Compound	Space group	Case	Theory	Remark	Result	lab value
rhombohedral MgLa2GeO6	R-3	P substituting for Ge (P_Ge), 1/4 substitution	r2SCAN+rVV10	-	calculated widest band gap in the vicinity of the Fermi level 4.569 eV; calculated energy gap between occupied and unoccupied states 0.000 eV	-
SiSSe	Cmmm	As substituting for Se, 1 in 16	HSE06+D3(BJ)	doubtful	calculated widest band gap in the vicinity of the Fermi level 1.778 eV	-
M-YTaO4	C2/c	Mn substituting for Ta (Mn_Ta), 1/4 substitution	PBEsol+SOC	-	calculated widest band gap in the vicinity of the Fermi level 0.872 eV; calculated energy gap between occupied and unoccupied states 0.872 eV	undoped YTaO4 (C2/c): optical gap 5.0 eV (single crystal, absorption edge from Tauc plots of polarized transmittance)
Na2SiTeO6	R3	neutral Te vacancy, 40-atom cell	r2SCAN	doubtful: two programs disagree under PBEsol	calculated widest band gap in the vicinity of the Fermi level 1.561 eV; calculated energy gap between occupied and unoccupied states 0.638 eV	-